DFT results

When ordered Hf0.5Zr0.5O2 (space group P-4m2) (biaxial ε∥ = +0.5%, (110) plane) is calculated with PBE, the volume per atom is 11 Å³/atom. When ordered In0.5Ga0.5P (space group Cm) is calculated with PBE, the volume per atom is 24 Å³/atom. When ordered Hf0.5Ti0.5O2 (space group P4/mmm) is calculated with SevenNet-l3i5 (machine-learned potential), the volume per atom is 10 Å³/atom. When CaMg4Y (space group P-6m2) is calculated with WC, the volume per atom is 26 Å³/atom. When NaCl-type cesium hydride is calculated with PBEsol, the volume per atom is 30 Å³/atom. In experiments on it, the volume is 32.40 Å³/atom (diffraction). We ran LDA on HfSnO4 (space group I4_1md) (pressure: 15 GPa) and found that its volume per atom is 11 Å³/atom. When CrSi2 (chromium disilicide) (space group P6_422) (pressure: 4.5 GPa) is calculated with TPSS, the volume per atom is 11 Å³/atom. When CrSi2 (P6422) at ambient pressure is measured, the volume is 12.02 Å³/atom (diffraction). When chalcopyrite CdSiAs2 (space group I-42d) is calculated with r²SCAN, the volume per atom is 24 Å³/atom. We ran MACE-MPA-0 (machine-learned potential) on Nb4VC5 (space group R-3m) and found that its volume per atom is 11 Å³/atom. We ran PBEsol+D3(BJ) on In4P2AsSb (space group Amm2) and found that its volume per atom is 27 Å³/atom. We ran LAK on rock-salt indium(III) nitride (space group Fm-3m) and found that its volume per atom is 13 Å³/atom. Experimentally, InN (P63mc) has a volume of 15.39 Å³/atom (diffraction). When VWO5 (space group I4mm) is calculated with LDA, the volume per atom is 16 Å³/atom. We ran r2SCAN+rVV10 on TaVMo (space group P3m1) and found that its volume per atom is 16 Å³/atom. We ran r²SCAN on ordered Sn0.25Ge0.125Si0.625 (space group P3m1) and found that its volume per atom is 23 Å³/atom. When ordered Mg0.5Zn0.5O (space group P-4m2) is calculated with LDA, the volume per atom is 12 Å³/atom. When Li2PbNAs (space group P4/mmm) (+0.5% biaxial strain in the (001) plane) is calculated with optB88-vdW, the volume per atom is 17 Å³/atom. When Ta (tantalum metal) (space group Im-3m) (pressure: 8 GPa) is calculated with EAM (force field), the volume per atom is 17 Å³/atom. In the lab, Ta (Im-3m) at ambient pressure shows a volume of 18.01 Å³/atom (diffraction). We ran r²SCAN on GeHfO3 (space group Pm-3m) and found that its volume per atom is 13 Å³/atom. We ran PET-OMat-S+D3(BJ) (machine-learned potential) on Al2Se3 (aluminium selenide) (space group Cc) and found that its volume per atom is 24 Å³/atom. As measured, it has a volume of 24.63 Å³/atom (diffraction). We ran PBEsol on CoNi4Cu5 (space group P-6m2) (biaxial ε∥ = -1.5%, (0001) plane) and found that its volume per atom is 11 Å³/atom. When Mg2CeLa (space group Fm-3m) (biaxial ε∥ = -0.5%, (001) plane) is calculated with PBEsol, the volume per atom is 28 Å³/atom. When SiO2 (silicon dioxide) (space group C222_1) (biaxial ε∥ = -2%, (001) plane) is calculated with CHGNet 0.3.0 (machine-learned potential), the volume per atom is 15 Å³/atom. Experimentally, unstrained SiO2 (C2221) has a volume of 15.08 Å³/atom (diffraction). We ran PBEsol on LaFeNi4 (space group P-6m2) and found that its volume per atom is 14 Å³/atom. We ran PBEsol on Sr2RuNbO6 (space group P4/mmm) and found that its volume per atom is 13 Å³/atom.